Simulation summary

r2SCAN+D4 gives Nb2SbS10 (space group P2_12_12, No. 18) a computed minimum direct band gap of 1.21 eV.
hybrid DFT (HSE06) gives SrZnB2O5 (space group C2) a computed minimum direct band gap of 6.00 eV, a theoretical density of 3.90 g cm⁻³ and an energy relative to competing phases of 24 meV atom⁻¹.
hybrid DFT (HSE06) predicts that TaTlSe3 (space group Pnma, No. 62) has a computed minimum direct band gap of 0.65 eV.
hybrid DFT (HSE06) predicts that Zn2CdCa2S5 (space group I-4m2, No. 119) has a computed minimum direct band gap of 3.09 eV.
hybrid DFT (HSE06) gives InNaGeSe4 (space group P2_1/c, No. 14) a computed minimum direct band gap of 2.43 eV.
hybrid DFT (HSE06) gives Cu2HgSnTe3Se (space group Cm) a computed minimum direct band gap of 0.32 eV.
hybrid DFT (HSE06) gives SrGa4O7 (space group C2/c) a computed minimum direct band gap of 4.36 eV and a computed E_g (with SOC) of 4.36 eV.
r2SCANh gives BaSr4O5 (space group R-3m) a computed minimum direct band gap of 4.05 eV, a computed E_g (with SOC) of 4.00 eV, a theoretical density of 5.28 g cm⁻³ and an energy relative to competing phases of 15 meV atom⁻¹.
hybrid DFT (HSE06) predicts that InAsSe (space group Pnma, No. 62) has a computed minimum direct band gap of 1.44 eV, a computed E_g (with SOC) of 1.43 eV, a theoretical density of 5.00 g cm⁻³ and an energy relative to competing phases of 49 meV atom⁻¹.
HSE06+D3 gives stibioclaudetite (SbAsO3) (space group P21/c) a computed minimum direct band gap of 4.56 eV, a computed E_g (with SOC) of 4.43 eV, a theoretical density of 5.24 g cm⁻³ and an energy relative to competing phases of -13 meV atom⁻¹.
hybrid DFT (HSE06) predicts that 6H-SiC (space group P63mc) has a computed minimum direct band gap of 4.13 eV, a theoretical density of 3.24 g cm⁻³ and an energy relative to competing phases of -276 meV atom⁻¹. Experiment gives SiC (P63mc) a density of 3.211 g/cm³ (6H, 300 K). Experiment gives SiC (3C, F-43m) a smallest direct gap of 6.0 eV (298 K).
hybrid DFT (HSE06) gives kyawthuite (BiSbO4) (space group C2/c) a computed minimum direct band gap of 4.39 eV, a theoretical density of 8.25 g cm⁻³ and an energy relative to competing phases of -67 meV atom⁻¹.
B3LYP predicts that ZnMgO2 (space group P3m1, No. 156) has a computed minimum direct band gap of 3.85 eV, a theoretical density of 4.17 g cm⁻³ and an energy relative to competing phases of 13 meV atom⁻¹. When ZnMgO2 (alloy, P63mc) is measured, the band gap is 4.5 eV (film).
hybrid DFT (HSE06) predicts that SrThN2 (space group R-3m) has a computed minimum direct band gap of 1.90 eV.
hybrid DFT (HSE06) predicts that InGaN2 (space group P3m1) has a computed minimum direct band gap of 1.45 eV, a theoretical density of 6.59 g cm⁻³ and an energy relative to competing phases of 119 meV atom⁻¹. In the lab, In0.5Ga0.5N (alloy, wurtzite, P63mc) shows a band gap of 1.75 eV (film, 295 K, optical absorption).
hybrid DFT (HSE06) gives Zn2SiS4 (space group I-4, No. 82) a computed minimum direct band gap of 4.01 eV.
hybrid DFT (HSE06) gives chromium tantalate (space group I4_1md, No. 109) a computed minimum direct band gap of 3.78 eV. Experiment gives CrTaO4 (alloy, P42/mnm) a band gap of 2.82 eV (UV-vis diffuse reflectance).
hybrid DFT (HSE06) gives In2S5 (space group C2/m, No. 12) a computed minimum direct band gap of 2.04 eV.
HSEsol predicts that CuAg2PTe4 (space group I-42m, No. 121) has a computed minimum direct band gap of 0.29 eV and a theoretical density of 6.09 g cm⁻³.
hybrid DFT (HSE06) gives ZnBa2TeO6 (space group Fm-3m, No. 225) a computed minimum direct band gap of 2.62 eV.
hybrid DFT (HSE06) predicts that Y2(CN2)3 (space group R-3c) has a computed minimum direct band gap of 5.34 eV, a theoretical density of 2.77 g cm⁻³ and an energy relative to competing phases of -177 meV atom⁻¹.
hybrid DFT (HSE06) predicts that zincospiroffite (Zn2Te3O8) has a computed minimum direct band gap of 4.83 eV, a computed E_g (with SOC) of 4.80 eV, a theoretical density of 5.41 g cm⁻³ and an energy relative to competing phases of -11 meV atom⁻¹. In the lab, it shows a band gap of 3.75 eV (single crystal, optical absorption).
hybrid DFT (HSE06) gives double perovskite UMgSr2O6 a computed minimum direct band gap of 4.04 eV.
hybrid DFT (HSE06) predicts that NbSe4 (space group P-1, No. 2) has a computed minimum direct band gap of 1.15 eV.
hybrid DFT (HSE06) gives Bi2GeO5 (space group Cmc2_1, No. 36) a computed minimum direct band gap of 3.87 eV, a theoretical density of 7.96 g cm⁻³ and an energy relative to competing phases of 20 meV atom⁻¹. Experimentally, Bi2GeO5 (orthorhombic, Cmc21) has an optical gap of 3.35 eV (powder, nanostructure, from absorption edge near 370 nm, nanosheet microflowers, UV-vis diffuse reflectance).
hybrid DFT (HSE06) gives Zn3MgO4 (space group P-43m, No. 215) a computed minimum direct band gap of 3.06 eV. Measurements on Mg0.25Zn0.75O (alloy, wurtzite, P63mc) find a band gap of 3.8 eV (film, 300 K, optical absorption).
hybrid DFT (HSE06) gives Bi2CaSe4 (space group Pm, No. 6) a computed minimum direct band gap of 1.12 eV and a computed E_g (with SOC) of 0.55 eV.
hybrid DFT (HSE06) gives Dy3SbO3 (space group C2/m, No. 12) (remark: 4f levels left out) a computed minimum direct band gap of 1.46 eV.
DFT (r2SCAN) predicts that Mg2SrO3 (space group P-3m1, No. 164) has a computed minimum direct band gap of 4.20 eV.
hybrid DFT (HSE06) predicts that NaPdF3 (space group Pnma) has a computed minimum direct band gap of 3.85 eV.
r2SCAN+rVV10 gives Ag2ZnSiSeS3 (space group Cm) a computed minimum direct band gap of 1.51 eV.
DFT (r2SCAN) gives GaZnLuO4 (space group P2_1/m, No. 11) a computed minimum direct band gap of 2.63 eV.